With rVV10, we obtain for SnPtS$_2$Se$_2$ [Cm] an arithmetic mean of the Voigt and Reuss shear moduli of 21.36 GPa, a Young's modulus (Voigt–Reuss–Hill average) of 54.48 GPa and a Voigt-Reuss-Hill Poisson ratio ν$_{VRH}$ of 0.275.

With PBEsol, we obtain for BaAlSiF [P4/nmm] an arithmetic mean of the Voigt and Reuss shear moduli of 28.58 GPa, a Young's modulus (Voigt–Reuss–Hill average) of 72.89 GPa, an elastic stiffness c11 of 87.50 GPa, an elastic stiffness c12 of 45.01 GPa, an elastic stiffness c13 of 39.48 GPa and an elastic stiffness c33 of 68.36 GPa.

Calculations on CoNi5Cu10 [Cmmm] with PET-OMat-S (machine-learned potential) yield an arithmetic mean of the Voigt and Reuss shear moduli of 62.51 GPa, a Young's modulus (Voigt–Reuss–Hill average) of 166.5 GPa, a maximum phonon frequency at Γ (simulation cell) of 272.1 cm⁻¹, a ΔE$_{mix}$ vs. Fmmm Ni$_3$Cu$_5$ and Fmmm Co$_3$Cu$_5$ of 10.47 meV per atom, a Voigt-Reuss-Hill Poisson ratio ν$_{VRH}$ of 0.332 and a longitudinal wave velocity of the polycrystalline aggregate of 5.247 km s⁻¹.

With PET-OMAD-S (machine-learned potential), we obtain for MgZr2Pt [P4mm] an arithmetic mean of the Voigt and Reuss shear moduli of 44.46 GPa, a Young's modulus (Voigt–Reuss–Hill average) of 114.9 GPa, an elastic stiffness c11 of 153.2 GPa, an elastic stiffness c12 of 84.61 GPa, an elastic stiffness c13 of 75.07 GPa and an elastic stiffness c33 of 93.12 GPa.

With PET-OMat-S (machine-learned potential), we obtain for Cd4HgSe5 [I-4m2] an arithmetic mean of the Voigt and Reuss shear moduli of 14.91 GPa, a Young's modulus (Voigt–Reuss–Hill average) of 40.15 GPa, an elastic stiffness c11 of 68.14 GPa, an elastic stiffness c12 of 24.83 GPa, an elastic stiffness c13 of 37.88 GPa and an elastic stiffness c33 of 54.72 GPa.

With PET-MAD-S 1.6 (machine-learned potential), we obtain for CsCaHF2 [P4/mmm] an arithmetic mean of the Voigt and Reuss shear moduli of 28.69 GPa, a Young's modulus (Voigt–Reuss–Hill average) of 69.89 GPa, an elastic stiffness c11 of 108.1 GPa, an elastic stiffness c12 of 22.83 GPa, an elastic stiffness c13 of 13.97 GPa and an elastic stiffness c33 of 66.54 GPa.

Calculations on Pt8Ag [P-31m] with EAM (force field) yield an arithmetic mean of the Voigt and Reuss shear moduli of 63.70 GPa, a Young's modulus (Voigt–Reuss–Hill average) of 177.3 GPa, an elastic stiffness c11 of 367.4 GPa, an elastic stiffness c12 of 232.7 GPa, an elastic stiffness c13 of 221.0 GPa and an elastic stiffness c33 of 376.2 GPa.

With MACE-MPA-0+D3(BJ) (machine-learned potential), we obtain for Y$_2$O$_2$BrI [P4mm] (remark: doubtful: it relaxed to a cell whose proportions differ from the given one's by over 8%) an arithmetic mean of the Voigt and Reuss shear moduli of 39.34 GPa, a Young's modulus (Voigt–Reuss–Hill average) of 95.73 GPa, an elastic stiffness c11 of 146.1 GPa, an elastic stiffness c12 of 33.72 GPa, an elastic stiffness c13 of 28.76 GPa and an elastic stiffness c33 of 67.20 GPa.

With HSE06, we obtain for Na$_2$LaSbTe$_3$S [Pm] an arithmetic mean of the Voigt and Reuss shear moduli of 14.54 GPa, a Young's modulus (Voigt–Reuss–Hill average) of 36.97 GPa, a Voigt-Reuss-Hill Poisson ratio ν$_{VRH}$ of 0.271, a longitudinal wave velocity of the polycrystalline aggregate of 3.117 km s⁻¹, a speed of sound (shear waves, polycrystal) of 1.747 km s⁻¹ and an elastic Debye temperature θ$_D$ of 183.4 K.

Calculations on PtTeSe$_4$ [P$\bar{1}$] with PET-OMat-S+D3(BJ) (machine-learned potential) yield an arithmetic mean of the Voigt and Reuss shear moduli of 16.20 GPa, a Young's modulus (Voigt–Reuss–Hill average) of 43.29 GPa and a Voigt-Reuss-Hill Poisson ratio ν$_{VRH}$ of 0.336.

Calculations on YMoN$_3$ [Cmcm] with PBEsol yield an arithmetic mean of the Voigt and Reuss shear moduli of 72.33 GPa, a Young's modulus (Voigt–Reuss–Hill average) of 187.7 GPa and a Voigt-Reuss-Hill Poisson ratio ν$_{VRH}$ of 0.297.

Measurements on WNi4 (alloy, Fm-3m) find a Young's modulus of 253 GPa (film, nanoindentation). Calculations on WNi$_4$ [C2/m] with PET-OMat-S (machine-learned potential) (remark: doubtful) yield an arithmetic mean of the Voigt and Reuss shear moduli of 57.35 GPa, a Young's modulus (Voigt–Reuss–Hill average) of 157.4 GPa, a Voigt-Reuss-Hill Poisson ratio ν$_{VRH}$ of 0.373, a longitudinal wave velocity of the polycrystalline aggregate of 4.969 km s⁻¹, a speed of sound (shear waves, polycrystal) of 2.239 km s⁻¹ and an elastic Debye temperature θ$_D$ of 327.0 K.

With EAM (force field), we obtain for WFePt$_2$ [I4/mmm] an arithmetic mean of the Voigt and Reuss shear moduli of 42.68 GPa, a Young's modulus (Voigt–Reuss–Hill average) of 120.7 GPa, an elastic stiffness c11 of 240.2 GPa, an elastic stiffness c12 of 230.0 GPa, an elastic stiffness c13 of 219.9 GPa and an elastic stiffness c33 of 318.7 GPa.

Calculations on La$_2$Ni$_2$O$_5$ [P4$_2$/m] with HSE06 yield an arithmetic mean of the Voigt and Reuss shear moduli of 62.73 GPa, a Young's modulus (Voigt–Reuss–Hill average) of 164.4 GPa, an elastic stiffness c11 of 227.8 GPa, an elastic stiffness c12 of 107.6 GPa, an elastic stiffness c13 of 77.70 GPa and an elastic stiffness c33 of 328.2 GPa.

With MACE-MPA-0 (machine-learned potential), we obtain for Ru$_5$Ni$_3$ [C2/m] an arithmetic mean of the Voigt and Reuss shear moduli of 125.2 GPa, a Young's modulus (Voigt–Reuss–Hill average) of 324.6 GPa, a maximum phonon frequency at Γ (simulation cell) of 183.7 cm⁻¹, a Voigt-Reuss-Hill Poisson ratio ν$_{VRH}$ of 0.296, a longitudinal wave velocity of the polycrystalline aggregate of 6.272 km s⁻¹ and a speed of sound (shear waves, polycrystal) of 3.375 km s⁻¹.

Calculations on aluminium monoselenide [R$\bar{3}$m] with PET-OMat-S+D3(BJ) (machine-learned potential) yield an arithmetic mean of the Voigt and Reuss shear moduli of 17.85 GPa, a Young's modulus (Voigt–Reuss–Hill average) of 44.39 GPa and a Voigt-Reuss-Hill Poisson ratio ν$_{VRH}$ of 0.243.

With PET-OMat-S (machine-learned potential), we obtain for CaYZn$_4$ [Immm] an arithmetic mean of the Voigt and Reuss shear moduli of 24.19 GPa, a Young's modulus (Voigt–Reuss–Hill average) of 62.64 GPa, a Voigt-Reuss-Hill Poisson ratio ν$_{VRH}$ of 0.295, a longitudinal wave velocity of the polycrystalline aggregate of 4.022 km s⁻¹, a speed of sound (shear waves, polycrystal) of 2.169 km s⁻¹ and an elastic Debye temperature θ$_D$ of 261.2 K.

With PET-OMAD-S (machine-learned potential), we obtain for Ga$_5$N$_3$Se$_2$S [Pmm2] an arithmetic mean of the Voigt and Reuss shear moduli of 60.52 GPa, a Young's modulus (Voigt–Reuss–Hill average) of 151.0 GPa, a maximum phonon frequency at Γ (simulation cell) of 609.2 cm⁻¹, a ΔE$_{mix}$ vs. Pmm2 Ga$_5$N$_3$Se$_3$ and Pmm2 Ga$_5$N$_3$S$_3$ of 17.30 meV per atom, a Voigt-Reuss-Hill Poisson ratio ν$_{VRH}$ of 0.247 and a longitudinal wave velocity of the polycrystalline aggregate of 5.659 km s⁻¹.

Calculations on Na2TlAs [P21/m] with PET-OMat-S (machine-learned potential) yield an arithmetic mean of the Voigt and Reuss shear moduli of 8.34 GPa, a Young's modulus (Voigt–Reuss–Hill average) of 21.59 GPa, a Voigt-Reuss-Hill Poisson ratio ν$_{VRH}$ of 0.294, a longitudinal wave velocity of the polycrystalline aggregate of 2.407 km s⁻¹, a speed of sound (shear waves, polycrystal) of 1.300 km s⁻¹ and an elastic Debye temperature θ$_D$ of 143.3 K.

Calculations on Ba$_4$Zn$_3$F$_{14}$ [P$\bar{6}$2m] with SevenNet-0+D3(BJ) (machine-learned potential) yield an arithmetic mean of the Voigt and Reuss shear moduli of 23.48 GPa, a Young's modulus (Voigt–Reuss–Hill average) of 62.65 GPa, an elastic stiffness c11 of 93.36 GPa, an elastic stiffness c12 of 46.05 GPa, an elastic stiffness c13 of 49.03 GPa and an elastic stiffness c33 of 91.47 GPa.

With PET-OMAD-S (machine-learned potential), we obtain for Zr$_2$Ge [P$\bar{6}$2m] an arithmetic mean of the Voigt and Reuss shear moduli of 52.44 GPa, a Young's modulus (Voigt–Reuss–Hill average) of 136.8 GPa, an elastic stiffness c11 of 189.6 GPa, an elastic stiffness c12 of 85.23 GPa, an elastic stiffness c13 of 88.62 GPa and an elastic stiffness c33 of 150.2 GPa.

Calculations on Rb$_2$TiBr$_2$Cl$_4$ [I4/mmm] with r2SCAN yield an arithmetic mean of the Voigt and Reuss shear moduli of 7.80 GPa, a Young's modulus (Voigt–Reuss–Hill average) of 19.86 GPa, a ΔE$_{mix}$ vs. Fm$\bar{3}$m Rb$_2$TiBr$_6$ and Fm$\bar{3}$m Rb$_2$TiCl$_6$ of 2.741 meV per atom, a Voigt-Reuss-Hill Poisson ratio ν$_{VRH}$ of 0.272, a longitudinal wave velocity of the polycrystalline aggregate of 2.765 km s⁻¹ and a speed of sound (shear waves, polycrystal) of 1.546 km s⁻¹.

With PET-OMAD-S+D3(BJ) (machine-learned potential), we obtain for LiVSe$_2$ [R3m] an arithmetic mean of the Voigt and Reuss shear moduli of 50.42 GPa, a Young's modulus (Voigt–Reuss–Hill average) of 124.8 GPa, an elastic stiffness c11 of 164.1 GPa, an elastic stiffness c12 of 50.72 GPa, an elastic stiffness c13 of 43.80 GPa and an elastic stiffness c33 of 117.8 GPa.

Calculations on NaCl-type magnesium telluride with PBEsol yield an arithmetic mean of the Voigt and Reuss shear moduli of 33.06 GPa, a Young's modulus (Voigt–Reuss–Hill average) of 81.25 GPa, an elastic stiffness c11 of 99.60 GPa, an elastic stiffness c12 of 25.10 GPa, an elastic stiffness c44 of 30.52 GPa and a Voigt-Reuss-Hill Poisson ratio ν$_{VRH}$ of 0.229.